## LiMnSb [P4/nmm], neutral Sb interstitial, 24-atom cell
mTASK results
remark: doubtful: the moment doesn't fit the electron count, so bands are partly filled on this k-mesh
net μ_spin per cell: 0.555 μ_B
maximum spin magnetic moment on a single atom: 4.459 μ_B

## mercury bromide HgBr2 [P-3m1], two-dimensional structure, 1 layer
HSE06+D3 results
calculated smallest valence-to-conduction band gap at the same k-point: 3.202 eV
measured: bulk HgBr2 (Cmc21): band gap 3.3 eV

## La4Zn3Bi8 [Fmm2], neutral O interstitial, 30-atom cell, from the pure elements
PBEsol results
defect formation enthalpy ΔHf: -2.51 eV

## pyrite-type SnN2(001) surface, 7.6 Å film
PBEsol results
calculated band gap Eg: 0.00 eV

## chalcopyrite ZnSiAs2 [I-42d], Se substituting for Zn, 1 in 10
HSE06 results
calculated largest spacing between adjacent energy levels near the Fermi level: 1.534 eV
calculated highest occupied to lowest unoccupied eigenvalue gap: 1.534 eV
measured: undoped ZnSiAs2 (chalcopyrite, I-42d): band gap 1.7 eV (298 K)

## intermetallic TiRh2Al8 [Immm], neutral aluminum-site vacancy (next to 8 Al, 2 Rh and 2 Ti), 33-atom cell, from the pure elements
HSE06 results
remark: doubtful: it includes the strain energy of another functional's geometry
defect formation enthalpy ΔHf: 1.96 eV

## ordered Hf0.25Ti0.75Si [Pmc21], neutral silicon-site vacancy (next to 2 Hf, 2 Si and 5 Ti), 32-atom cell, from the pure elements
r2SCAN+SOC results
remark: doubtful: it includes the strain energy of another functional's geometry
defect formation enthalpy ΔHf: 2.81 eV

## ordered LaCuAl1.5Ga1.5 [C2]
MACE-MPA-0 (machine-learned potential) results
cell volume per atom: 19.5 Å³ per atom

## AuSn4Sb3 [Pmn21], Ga substituting for Sn (site 1 of 3), 1 in 16
r2SCAN results
a: 9.072 angstrom
lattice parameter b: 7.961 angstrom
length of lattice vector c: 7.637 angstrom
mean dopant–neighbour distance over the 4 closest atoms: 2.675 angstrom
relative change in volume per atom: -1.511 %

## zirconium telluride ZrTe5 [Cmcm], substitutional bismuth impurity at the zirconium site, 1 in 6
MACE-MPA-0+D3(BJ) (machine-learned potential) results
substitution energy E_sub: 3.46 eV

## Hf2TiGeO8 [Cmmm], substitutional indium impurity at the germanium site, 1 in 4
MACE-MPA-0+D3(BJ) (machine-learned potential) results
substitution energy E_sub: 0.86 eV

## magnesium nickel bromide Mg2NiBr6 [C2/m], substitutional sulfur impurity at the bromine site (next to 2 Mg and 1 Ni), 1 in 18
r2SCAN results
net μ_spin per cell: 5 μ_B
maximum spin magnetic moment on a single atom: 1.548 μ_B